compound; symmetry; case; method; result; measured
triclinic (HBr)2(Se2Br2); P1; -; r2SCAN+rVV10; "nearest neighbours (H–Br) 1.45 Å; nearest neighbours (Se–Se) 2.30 Å; nearest neighbours (Se–Br) 2.35 Å"; -
monoclinic Rb3PbCe2S6; C2/m; -; r2SCAN+rVV10; "mean Bader charge (Rb) 0.80 e; mean Bader charge (Pb) 1.05 e; mean Bader charge (Ce) 1.96 e; mean Bader charge (S) -1.23 e"; -
orthorhombic Ca2PO3N; Pnma; -; r2SCAN shifted to the HSE06 gap; "refractive index at 589 nm (along a) 1.87; refractive index at 589 nm (along b) 1.82; refractive index at 589 nm (along c) 1.85"; -
tetragonal NbPd9Bi2; P4/mmm; -; r2SCAN; "electrons per atom (filled shells, Bi 6p) 3.1; band centre from the Fermi level (filled shells, Bi 6p) -4.22 eV"; -
monoclinic BaSr2MnCl8; P2/m; -; r2SCAN+U+rVV10; net moment 0.42 μB/atom; -
ZrZnGa; P-6m2; -; r2SCAN; "absorption of a small sphere in water (400 to 700 nm) 12 μm²/μm³; absorption of a small sphere in water (700 to 1350 nm) 4.9 μm²/μm³"; -
monoclinic H2ICl2; C2/c; -; HSE06; theoretical band gap with spin-orbit coupling 0.00 eV; -
orthorhombic RbLiUSe3; Cmcm; -; r2SCAN+rVV10; "field gradient Vzz (Rb) 1.50 ×10²¹ V/m²; field gradient's asymmetry (Rb) 0.07; quadrupole coupling size (Rb) 4.86 MHz; highest NQR line (Rb) 2.43 MHz; field gradient Vzz (Li) 0.045 ×10²¹ V/m²; field gradient's asymmetry (Li) 0.96"; -
monoclinic KAgFeCl5; C2/c; -; r2SCAN+U+rVV10; "mean Bader basin volume (K) 21.5 Å³; mean Bader basin volume (Ag) 21.1 Å³; mean Bader basin volume (Fe) 11.4 Å³; mean Bader basin volume (Cl) 32.7 Å³"; -
Gd7Pd3; P63mc; -; r2SCAN; "mean Bader basin volume (Gd) 25.2 Å³; mean Bader basin volume (Pd) 33.4 Å³"; -
anti-CdI2-type Ti2O; -; -; r2SCAN; "field gradient Vzz (Ti) -0.63 ×10²¹ V/m²; field gradient's asymmetry (Ti) 0.00; quadrupole coupling size (Ti) 3.76 MHz; highest NQR line (Ti) 0.805 MHz; field gradient Vzz (O) -0.94 ×10²¹ V/m²; field gradient's asymmetry (O) 0.00"; -
triclinic C9H13N5S2; P-1; -; r2SCAN+rVV10; "electron mass (at 20° from b) 3.8 m_e; electron mass (at 33° from the normal to the bc plane) 9.1 m_e; electron mass (at 10° from the normal to the ab plane) 28 m_e"; -
triclinic Y4Hf3O12; P-1; -; r2SCAN; "nearest neighbours (Hf–O) 2.05 Å; nearest neighbours (Y–O) 2.18 Å"; -
triclinic Ni3Mn2Nb(PO4)6; P1; -; r2SCAN+U; "electrons per atom (filled shells, P 3p) 1.0; band centre from the valence band top (filled shells, P 3p) -5.45 eV; electrons per atom (filled shells, O 2p) 5.0; band centre from the valence band top (filled shells, O 2p) -3.39 eV"; -
Na2Ca3Cl8; C2/m; -; r2SCAN+rVV10; "electron mass (at 9° from c) 0.49 m_e; electron mass (along b) 0.50 m_e; electron mass (at 9° from the normal to the bc plane) 0.61 m_e"; -
EuAu2Si2; I4/mmm; -; r2SCAN; "colour CIELAB (L*) 73; colour CIELAB (a*) 0.00; colour CIELAB (b*) -3; colour CIELAB (C*) 3"; -
rhombohedral K6InSn2; R-3m; -; r2SCAN; "permittivity at 633 nm (ε1) 2.8; permittivity at 633 nm (ε2) 6.3"; -
monoclinic NiPt2Te4; C2/m; -; r2SCAN; "mean Bader charge (Ni) 0.18 e; mean Bader charge (Pt) -0.44 e; mean Bader charge (Te) 0.18 e"; -
monoclinic Ca2HfTiO6; P2_1/c; -; r2SCAN; "electron density of states mass 1.5 m_e; effective density of conduction states at 300 K 4.5e+19 per cm³; distance to the next conduction band 0.02 eV; hole mass 2.0 m_e; hole density of states mass 2.8 m_e; effective density of valence states at 300 K 1.2e+20 per cm³"; -
C6H8N12Zn; P-1; -; r2SCAN+rVV10; "mean Bader basin volume (Zn) 10.6 Å³; mean Bader basin volume (C) 8.4 Å³; mean Bader basin volume (N) 13.8 Å³; mean Bader basin volume (H) 5.4 Å³"; -
triclinic RhNb3S6; P-1; -; r2SCAN; "electrons per atom (filled shells, Rh 4d) 8.0; band centre from the Fermi level (filled shells, Rh 4d) -3.18 eV; electrons per atom (filled shells, Nb 4d) 4.1; electrons per atom (filled shells, S 3p) 4.4; band centre from the Fermi level (filled shells, S 3p) -4.37 eV"; -
RuRh2PtGa4; R-3m; -; r2SCAN; "mean Bader basin volume (Ru) 16.5 Å³; mean Bader basin volume (Rh) 16.1 Å³; mean Bader basin volume (Pt) 18.6 Å³; mean Bader basin volume (Ga) 10.8 Å³"; -
orthorhombic La2AuGa; Amm2; -; r2SCAN; "electrons per atom (filled shells, La 5d) 2.1; band centre from the Fermi level (filled shells, La 5d) -1.87 eV; electrons per atom (filled shells, La 4f) 0.1; band centre from the Fermi level (filled shells, La 4f) -1.45 eV; electrons per atom (filled shells, Au 5d) 9.5; band centre from the Fermi level (filled shells, Au 5d) -4.99 eV"; -
C6H8F5NS; P-1; -; r2SCAN+rVV10; bulk modulus 14 GPa; -
Y6SnSe2S3; C2/m; 119Sn Mössbauer spectrum; r2SCAN; "isomer shift against CaSnO3 or SnO2 (Sn) 1.91 mm/s; quadrupole splitting (Sn) -0.33 mm/s; field gradient Vzz (Sn) 3.90 ×10²¹ V/m²; field gradient's asymmetry (Sn) 0.30"; -
orthorhombic Mg14NbZn; Amm2; -; r2SCAN; "electrons per atom (filled shells, Nb 4d) 5.2; band centre from the Fermi level (filled shells, Nb 4d) -1.33 eV; electrons per atom (filled shells, Zn 3d) 10; band centre from the Fermi level (filled shells, Zn 3d) -7.26 eV"; -
tetragonal YPt2Al9; I4_1/amd; -; r2SCAN; "absorption of a small sphere in water (400 to 700 nm) 11 μm²/μm³; absorption of a small sphere in water (700 to 1350 nm) 3.2 μm²/μm³"; -
orthorhombic Ir2CuZn8; Immm; -; r2SCAN; "width of hyperbolic range 0.00 eV; mean interband ε2 from 800 to 2500 nm 40"; -
hexagonal Ti6PtSe2; P-62m; -; r2SCAN; "interband ε2 (0.5 eV) 81; interband ε2 (0.75 eV) 69; interband ε2 (1 eV) 36; interband ε2 (1.25 eV) 40; interband ε2 (1.5 eV) 36; interband ε2 (2 eV) 25"; -
orthorhombic La2RhIrSn4; Amm2; -; r2SCAN; density 8.70 g/cm³; -
tetragonal MgZrNi2; P4/mmm; -; r2SCAN; "absorption of a small sphere in water (400 to 700 nm) 17 μm²/μm³; absorption of a small sphere in water (700 to 1350 nm) 7.9 μm²/μm³"; -
orthorhombic C10H6O4; Fdd2; -; r2SCAN+rVV10; volume 9.7 Å³/atom; volume = 10.73 Å³/atom (293 K, diffraction)